{"formula": "Ni-Au-In-Bi compound Ni3AuInBi", "sg": "P3m1", "xc": "SevenNet-0 (machine-learned potential)", "V/N [Å^3/atom]": 16.1}
{"formula": "Cd7ZnTe8 (cadmium zinc telluride)", "sg": "P3m1", "case": "Cl incorporated on the Te sublattice (site 3 of 8), 1 in every 24 substituted", "xc": "DFT-PBEsol", "energy of substitution [eV]": 0.23}
{"formula": "Fe-Co compound FeCo5", "sg": "P-62m", "xc": "DFT-PBEsol", "electronic DOS in a window of about ±0.2 eV centered on the Fermi energy [states/eV per atom]": 1.045, "spin polarisation near the Fermi level [%]": -53.96, "highest spin moment of any atom [μB]": 2.398}
{"formula": "Y-Ru-In compound Y2RuIn3", "sg": "P6_3/mmc", "case": "(10-10) surface, t_film = 15.0 Å", "xc": "DFT-PBEsol", "surface energy γ [J m⁻²]": 1.12}
{"formula": "Hf2GaN (hafnium gallium nitride)", "sg": "P6_3/mmc", "case": "(10-10) surface, t_film = 13.8 Å", "xc": "hybrid DFT (HSE06)", "work function φ [eV]": 3.98}
{"formula": "Ta-Ir-Zn compound Ta4Ir5Zn", "sg": "P4/mmm", "case": "(101) surface, t_film = 11.4 Å", "xc": "DFT-PBEsol", "surface energy γ [J m⁻²]": 3.07}
{"formula": "V-Al compound V2Al3", "sg": "P4/m", "case": "Ge incorporated on the Al sublattice (next to 6 Al and 6 V), 1 in every 18 substituted", "xc": "DFT (r2SCAN)", "lattice parameter a [Å]": 6.041, "c lattice constant [Å]": 3.898, "doped-site bond distance d_avg, averaged over the 12 nearest neighbours [Å]": 2.723, "ΔV_atom/V_atom [%]": -0.182}
{"formula": "BaAgInP2 (barium silver indium phosphide)", "sg": "C2/m", "case": "neutral In monovacancy, simulation box of 30 atoms", "xc": "DFT (r2SCAN)", "total magnetization of the cell [μB]": 0.945, "highest spin moment of any atom [μB]": 0.246}
{"formula": "Sc-Hf-Ir compound ScHf2Ir9", "sg": "P4/mmm", "case": "neutral Ir monovacancy (site 1 of 4), simulation box of 24 atoms", "xc": "DFT (r2SCAN)", "average outward displacement of the defect's nearest neighbors [Å]": -0.008, "largest host-atom relaxation distance [Å]": 0.026}
{"formula": "V5P3 (vanadium phosphide)", "sg": "P6_3/mcm", "case": "neutral P-on-vanadium antisite (8-fold site), simulation box of 32 atoms", "xc": "r2SCAN+D3(BJ)", "electronic DOS in a window of about ±0.4 eV centered on the Fermi energy [states/eV per atom]": 0.786}
{"formula": "Zr-Cu-Ga compound ZrCuGa", "sg": "P-6m2", "xc": "MACE-MPA-0 (machine-learned potential)", "min. optical phonon freq. at Γ (imag. as negative) [cm^-1]": 65.13}
{"formula": "Ba8Zn4N4SbAs2P", "sg": "Cm", "xc": "PET-OMat-S (machine-learned potential)", "Voigt–Reuss–Hill shear modulus [GPa]": 22.81, "VRH Young's modulus [GPa]": 57.66, "Γ-point frequency of the computational cell's topmost phonon branch [cm^-1]": 530.7, "enthalpy of mixing ΔH_mix from the Pm end members Ba4Zn2N2AsP and Ba4Zn2N2SbAs [meV atom⁻¹]": -0.416, "νH": 0.264, "aggregate compressional wave velocity VP [km/s]": 3.696}
{"formula": "perovskite Ti3AlC", "case": "Ga incorporated on the Ti sublattice, 1 in every 24 substituted", "xc": "DFT (r2SCAN)", "electronic DOS in a window of about ±0.4 eV centered on the Fermi energy [states/eV per atom]": 0.636}
{"formula": "Sr-Zn-Al compound Sr3Zn3Al", "sg": "P-1", "xc": "rev-vdW-DF2", "electronic DOS in a window of about ±0.4 eV centered on the Fermi energy [states/eV per atom]": 0.718}
{"formula": "HfZrS2Te2", "case": "sheet", "xc": "DFT-PBEsol", "electronic DOS in a window of about ±0.4 eV centered on the Fermi energy [states/eV per atom]": 0.211}
{"formula": "FeCo4PdPt5Cu", "sg": "Pm", "xc": "DFT-PBEsol", "electronic DOS in a window of about ±0.4 eV centered on the Fermi energy [states/eV per atom]": 1.053, "spin polarisation near the Fermi level [%]": -52.59, "highest spin moment of any atom [μB]": 2.952, "enthalpy of mixing ΔH_mix from the Pmm2 end members FeCo4Pt6Cu and FeCo4Pd6Cu [meV atom⁻¹]": -4.925}
{"formula": "tetragonal diiron boride", "case": "O incorporated on the B sublattice, with 25% oxygen", "xc": "rSCAN", "electronic DOS in a window of about ±0.4 eV centered on the Fermi energy [states/eV per atom]": 0.509, "spin polarisation near the Fermi level [%]": -36.96, "total magnetization of the cell [μB]": 20.73, "highest spin moment of any atom [μB]": 2.660}
{"formula": "Zr6C3N2", "sg": "C2/m", "case": "neutral C monovacancy (site 1 of 2), simulation box of 33 atoms", "xc": "DFT (LDA)", "electronic DOS in a window of about ±0.4 eV centered on the Fermi energy [states/eV per atom]": 0.379}
{"formula": "Na2AgTlF6", "sg": "R3", "case": "Pb substituting for Tl, 1 in 4", "xc": "WC", "remark": "doubtful: it includes the strain energy of another functional's geometry", "energy of substitution [eV]": -0.81}
{"formula": "Be2Si2NAs3", "sg": "C2", "xc": "MS-PBEl", "V/N [Å^3/atom]": 15.8}
{"formula": "InGa3Al2P6 (indium gallium aluminum phosphide)", "sg": "C2", "case": "(100) surface, t_film = 5.9 Å", "xc": "DFT-PBEsol", "E_vac − E_VBM [eV]": 5.58}
{"formula": "Cs2KRbHg2Te2", "sg": "P4_222", "xc": "r2SCAN+D3(BJ)", "remark": "doubtful: it includes the strain energy of another functional's geometry", "enthalpy of mixing ΔH_mix from the P4222 end members CsRbHgTe and CsKHgTe [meV atom⁻¹]": 8.115}
{"formula": "Al2MoO6", "sg": "P42/mnm", "case": "(001) surface, 8.6 Å film", "xc": "WC", "conduction band minimum below the vacuum level [eV]": 3.59}
{"formula": "wolframite-type nickel molybdate", "sg": "P2/c", "case": "Li incorporated on the Ni sublattice, with 12.5% lithium", "xc": "hybrid DFT (HSE06)", "remark": "not the ground state", "calculated width of the largest electronic gap close to EF [eV]": 2.643, "calculated energy separation between the highest filled and lowest empty states [eV]": 0.000, "total magnetization of the cell [μB]": 13, "highest spin moment of any atom [μB]": 1.687, "experimental value": "undoped NiMoO4 (P2/c): band gap 1.7 eV (polycrystal, 295 K, optical reflectance edge)"}